The (100) surface of InGa2As3 (I-4m2) (10.4 Å film) was studied in HSE06, where its computed direct band gap equals 1.363 eV.
Pb3SeTe2(10-10) surface (P-3m1) (15.5 Å film) was studied in LDA, where its computed direct band gap equals 0.477 eV.
Within HSE06@PBE, the (10-10) surface of In3AlGa2P3As3 (P31m) (18.5 Å film) is found to have a computed direct band gap of 1.277 eV.
MgZn2Te3(100) surface (Imm2) (10.9 Å film) was studied in LDA, where its computed direct band gap equals 1.817 eV.
A (11-20)-oriented surface of sodium bismuth sulfide (NaBiS2) (R-3m) (4.1 Å film) was studied in HSE06, where its computed direct band gap equals 3.300 eV. Measurements on NaBiS2 (alloy, Fm-3m) find a band gap of 1.4 eV (nanostructure, optical absorption).
rhombohedral bismuth(III) selenide was studied in r²SCAN+D3(BJ), where its computed direct band gap equals 0.623 eV. Measurements on it find a band gap of 0.27 eV (tetradymite, 298 K).
A nanosheet of Ge2SSe (Pmc2_1) (3 layers) was studied in HSE06, where its computed direct band gap equals 1.712 eV. Experimentally, bulk Ge2SSe (alloy, Pnma) has a smallest direct gap of 1.38 eV (polarised absorption and photoreflectance).
A nanosheet of 1T-hafnium disulphide (2 layers) was studied in HSE06@PBE, where its computed direct band gap equals 3.058 eV.
Within LAK, HfZrSe4(100) surface (I-4m2) (7.9 Å film) (remark: doubtful: the cell's symmetry or starting geometry may have kept it from a lower structure) is found to have a computed direct band gap of 1.130 eV.
Within LAK, wurtzite magnesia(10-10) surface (P6_3mc) (14.3 Å film) is found to have a computed direct band gap of 3.554 eV. When bulk MgO (Fm-3m) is measured, the band gap is 7.8 eV (direct).
The (11-20) surface of Al3PAs2 (P3m1) (4.0 Å film) was studied in PBE+D3, where its computed direct band gap equals 2.201 eV.
ZrSiC2(11-20) surface (R3m) (9.9 Å film) was studied in HSE06@PBE, where its computed direct band gap equals 1.628 eV.
BaPbSn2O6 (I-42m) was studied in PBEsol, where its computed direct band gap equals 1.314 eV.
WSeTe (Pnnm) was studied in GLLB-SC, where its computed direct band gap equals 1.308 eV.
Within HSE06, a (001)-oriented surface of titanium orthosilicate (TiSiO4) (P2_1) (4.8 Å film) is found to have a computed direct band gap of 2.239 eV.
Within PBEsol, Li2TaNbO6(11-20) surface (R-3) (5.2 Å film) (remark: doubtful: the cells may differ in a second way, such as a distortion that only some of them made, so their differences needn't come from the stated change) is found to have a computed direct band gap of 3.521 eV.